Calculated properties

CaAg2GeS4 (space group I222), +1.5% strain along the [100] axis, no transverse cell relaxation by HSE06 (remark: without LO-TO splitting) → maximum zone-center phonon frequency (no LO-TO splitting) 389 cm-1
Sc3MnIn2 (space group P4/mmm) by r²SCAN (remark: doubtful; without LO-TO splitting) → maximum zone-center phonon frequency (no LO-TO splitting) 207 cm-1
BaSr3Hf4O12 (space group P4/mmm), at the lattice parameters of BaSr3Ti4O12 by PBEsol (remark: without LO-TO splitting) → maximum zone-center phonon frequency (no LO-TO splitting) 1015 cm-1
CdPdAu6 (space group I4/mmm), at 4 GPa by PBEsol (remark: without LO-TO splitting) → maximum zone-center phonon frequency (no LO-TO splitting) 174 cm-1
MgSc2GeN4 (space group I-42m) by r²SCAN (remark: without LO-TO splitting) → maximum zone-center phonon frequency (no LO-TO splitting) 699 cm-1
Mg3Sc2Os (space group P4/mmm) by HSE06 (remark: without LO-TO splitting) → maximum zone-center phonon frequency (no LO-TO splitting) 316 cm-1
Sc2Ni2Ge (space group Immm), under biaxial strain of +3% in the (010) plane by PBEsol (remark: without LO-TO splitting) → maximum zone-center phonon frequency (no LO-TO splitting) 276 cm-1
chalcopyrite AISe, -1.5% uniaxial strain parallel to [110] by PBEsol (remark: without LO-TO splitting) → maximum zone-center phonon frequency (no LO-TO splitting) 204 cm-1; vs observed: unstrained AgInSe2 (I-42d): highest zone-centre phonon 219 cm⁻¹ (single crystal, polarised far-infrared reflectivity at room temperature)
MgZnTe2 (space group R3m) by PBEsol (remark: without LO-TO splitting) → maximum zone-center phonon frequency (no LO-TO splitting) 266 cm-1
MoPd4 (space group R-3m), under biaxial strain of -0.75% in the (0001) plane by MEAM (force field) (remark: without LO-TO splitting) → maximum zone-center phonon frequency (no LO-TO splitting) 260 cm-1
AgBi3O6 (space group P2/m) by MACE-MPA-0 (machine-learned potential) (remark: without LO-TO splitting) → maximum zone-center phonon frequency (no LO-TO splitting) 522 cm-1
Ba2CaCl6 (space group P-62m) by PET-OMat-S (machine-learned potential) (remark: without LO-TO splitting) → maximum zone-center phonon frequency (no LO-TO splitting) 224 cm-1
ScLa2Y (space group P4/mmm) by HSEsol (remark: without LO-TO splitting) → maximum zone-center phonon frequency (no LO-TO splitting) 163 cm-1
Sr3PdAl3Ge2 (space group P-62m) by PBEsol (remark: without LO-TO splitting) → maximum zone-center phonon frequency (no LO-TO splitting) 290 cm-1
ZnCrF6 (space group R-3), -1.2% uniaxial strain along [0001] by HSE06 (remark: without LO-TO splitting) → maximum zone-center phonon frequency (no LO-TO splitting) 672 cm-1
CdScGaSe2Te2 (space group C2) by PBEsol (remark: without LO-TO splitting) → maximum zone-center phonon frequency (no LO-TO splitting) 278 cm-1
BaCaIr2Ge6 (space group Amm2) by MACE-MPA-0 (machine-learned potential) (remark: without LO-TO splitting) → maximum zone-center phonon frequency (no LO-TO splitting) 232 cm-1
NiCuAl2 (space group P-6m2) by PBEsol (remark: without LO-TO splitting) → maximum zone-center phonon frequency (no LO-TO splitting) 349 cm-1
CuAgIn2Se2Te2 (space group P1) by r²SCAN (remark: without LO-TO splitting) → maximum zone-center phonon frequency (no LO-TO splitting) 200 cm-1
Ag2In2Sb (space group P-3m1) by r²SCAN (remark: without LO-TO splitting) → maximum zone-center phonon frequency (no LO-TO splitting) 122 cm-1
AgCu2AsTe4 (space group I-42m) by rev-vdW-DF2 (remark: without LO-TO splitting) → maximum zone-center phonon frequency (no LO-TO splitting) 181 cm-1
K2YO6Br (space group Fm-3m), at the lattice parameters of K2YO6I by r²SCAN (remark: without LO-TO splitting) → maximum zone-center phonon frequency (no LO-TO splitting) 663 cm-1
CoNiCd2 (space group P4/mmm) by optB88-vdW (remark: without LO-TO splitting) → maximum zone-center phonon frequency (no LO-TO splitting) 216 cm-1
BaSr2CaPd (space group P4/mmm) by PBEsol (remark: without LO-TO splitting) → maximum zone-center phonon frequency (no LO-TO splitting) 176 cm-1